* In2O3 (R3m): r²SCAN cell volume per atom 13.4 A^3/atom [expt.: In2O3 (R-3c): volume = 12.61 Å³/atom (diffraction)]
* MgSb$_6$S$_8$I$_4$ (P-1): r2SCAN+rVV10 cell volume per atom 28.3 A^3/atom
* ZrIrPdAl (F-43m): r²SCAN cell volume per atom 16.2 A^3/atom
* ZnIn$_8$Bi$_2$ (Immm): r²SCAN cell volume per atom 27.4 A^3/atom
* Ca$_3$GeAs$_4$ (Pnma): r2SCAN+rVV10 cell volume per atom 24.4 A^3/atom
* orthorhombic sodium manganese hydride Na₃MnH₇ (Fmm2): r²SCAN cell volume per atom 9.6 A^3/atom
* Ca$_2$PdCu$_2$ (Immm): r²SCAN cell volume per atom 20.0 A^3/atom
* La$_3$Al$_2$Ge$_4$ (C2/m): r²SCAN cell volume per atom 23.8 A^3/atom
* Li$_2$PbHgF$_8$ (C2/m): r²SCAN cell volume per atom 13.2 A^3/atom
* CsKPdBr$_4$ (Pmmm): r2SCAN+rVV10 cell volume per atom 36.7 A^3/atom
* NaMgVCl$_6$ (P-31c): r2SCAN+U cell volume per atom 23.3 A^3/atom
* Co(H$_2$PO$_4$)$_2$·2H$_2$O (P2$_1$/c): r2SCAN+U+rVV10 cell volume per atom 8.8 A^3/atom [expt.: volume = 9.09 Å³/atom (diffraction)]
* AmTiSbO6 (P312): r²SCAN cell volume per atom 13.2 A^3/atom
* Li$_3$Tl$_3$VCl$_8$ (R-3m): r2SCAN+U+rVV10 cell volume per atom 23.8 A^3/atom
* K$_2$NaYBr$_6$ (P2$_1$/c): r2SCAN+rVV10 cell volume per atom 31.9 A^3/atom
* MgNi(TeO$_3$)$_2$ (C2/c): r2SCAN+U cell volume per atom 12.4 A^3/atom
* Na$_2$LuF$_6$ (P1): r²SCAN cell volume per atom 11.9 A^3/atom
* KBa2LaS4 (P2/m): r2SCAN+rVV10 cell volume per atom 30.1 A^3/atom
* Pd8Pt2In (C2/m): r²SCAN cell volume per atom 15.3 A^3/atom
* Mg3Ni7B2 (R-3m): r²SCAN cell volume per atom 11.6 A^3/atom
* Eu$_3$VO$_5$(OH)$_3$ (P2$_1$/m): r²SCAN cell volume per atom 11.6 A^3/atom
* Li3Zn2Sn4 (P63/mmc): r²SCAN cell volume per atom 21.6 A^3/atom [expt.: volume = 21.82 Å³/atom (293 K, diffraction)]
* Cu$_6$GaO$_8$Br (Fm-3m): r²SCAN cell volume per atom 11.4 A^3/atom
* ScAl$_2$B$_6$ (P6/mmm): r²SCAN cell volume per atom 8.9 A^3/atom